First-principles data

CuFOPb (P4/nmm), on the lattice of BaCuOF
functional: revPBE
computed smallest direct gap: 0.306 eV

magnesium iodide (P4/mmm)
functional: PBE+D3(BJ)
volume: 47.2 Å³ per atom
experiment: MgI2 (P-3m1): volume = 34.18 Å³/atom (150 K, diffraction)

CoFe$_{2}$Ni (P2/m)
functional: SevenNet-l3i5 (machine-learned potential)
shear modulus (Hill average): 74.06 GPa
Young's modulus (Hill average): 200.1 GPa
Poisson's ratio (Hill average): 0.351
longitudinal speed of sound in a polycrystal: 6.184 km/s
transverse speed of sound in a polycrystal: 2.965 km/s
elastic Debye temperature: 442.3 K

ordered Mg$_{0.875}$Zn$_{0.125}$O (P2/m)
functional: DFT (PBE)
shortest distance from O to its first shell of neighbours: 2.109 Å
longest distance from O to its first shell of neighbours: 2.161 Å

hexagonal tungsten disilicide (P6$_{2}$22)
functional: DFT-LDA
formation energy: -0.36 eV per atom
experiment: WSi2 (MoSi2-type, C11b, I4/mmm): formation enthalpy = -92 kJ/mol (298 K)

ordered MoS$_{1.5}$Se$_{0.5}$, two-dimensional (2D) nanosheet
functional: DFT-LDA
remark: doubtful
ionization potential: 5.80 eV

wurtzite zinc sulfide, -3.6% biaxial strain in the (11-20) plane, other dimensions held
functional: DFT (PBE)
mean distance to the nearest neighbour: 2.299 Å
shortest distance from S to its first shell of neighbours: 2.299 Å
longest distance from S to its first shell of neighbours: 2.307 Å

Ca2Sc2CAs2 (P-6m2)
functional: DFT (PBEsol)
formation energy: -0.57 eV per atom

ZrSnS4 (P3m1)
functional: rev-vdW-DF2
volume: 22.9 Å³ per atom

silver thioarsenite (C2/c), -1% uniaxial strain along [001]
functional: r2SCAN meta-GGA
volume: 21.7 Å³ per atom
experiment: unstrained Ag3AsS3 (C2/c): volume = 21.53 Å³/atom (diffraction)

NbHfCN (R3m), on the lattice of VHfCN
functional: DFT-LDA
density of states within about 0.2 eV of the Fermi level: 0.289 states/eV per atom
mean Fermi velocity: 7.554 10⁵ m/s

gray selenium (Se)
functional: revPBE+D3(BJ)
computed smallest direct gap: 0.531 eV
experiment: smallest direct gap = 1.95 eV (at an unstated temperature)

Cu$_{5}$In (P$\bar{6}$m2)
functional: PBE+SOC
density of states within about 0.2 eV of the Fermi level: 0.270 states/eV per atom

K6NI3 (Fm-3m)
functional: DFT (PBEsol)
formation energy: -0.77 eV per atom

2H-silicon carbide, -2% uniaxial strain along [1-100]
functional: DFT-LDA
volume: 10.1 Å³ per atom
experiment: unstrained SiC (P63mc): volume = 10.34 Å³/atom (diffraction)

Rb4PtPd (R-3m)
functional: PET-OMat-S (machine-learned potential)
lowest optical phonon at the zone centre (negative if imaginary): 29.23 cm⁻¹

cubic ruthenium diselenide
functional: DFT (PBE)
volume: 18.7 Å³ per atom
experiment: volume = 17.41 Å³/atom (diffraction)

AgPd$_{3}$Zn$_{4}$ (R$\bar{3}$m), at 6 GPa
functional: DFT (PBEsol)
volume: 13.8 Å³ per atom

Ge$_{6}$SiSn$_{5}$ (P3m1), -1% biaxial strain in the (11-20) plane
functional: GFN1-xTB (tight binding)
volume: 27.3 Å³ per atom

KTaO3 (Pm-3m), -3% uniaxial strain along [111]
functional: r2SCAN meta-GGA
energy relative to the unstrained cell: 10.10 meV/atom
uniaxial stress, positive in tension: -8.470 GPa

Co$_{2}$Ni$_{3}$Si$_{10}$ (R$\bar{3}$m)
functional: SevenNet-l3i5 (machine-learned potential)
elastic constant C44: 23.67 GPa

ordered Sn$_{0.25}$Ge$_{0.25}$Si$_{0.5}$O$_{2}$ (C2), +1.5% biaxial strain in the (001) plane
functional: DFT (PBEsol)
remark: doubtful: it includes the strain energy of another functional's geometry
energy relative to the unstrained cell: 2.435 meV/atom

lead selenite, two-dimensional (2D) nanosheet, +0.75% biaxial strain in its plane
functional: PET-MAD-S 1.6 (machine-learned potential)
energy relative to the unstrained cell: 0.346 meV/atom
mean in-plane stress, positive in tension: 0.184 N/m

NbSi$_{4}$Ti$_{3}$ (Pmmm)
functional: PET-OMAD-S (machine-learned potential)
shear modulus (Hill average): 50.37 GPa
Young's modulus (Hill average): 134.8 GPa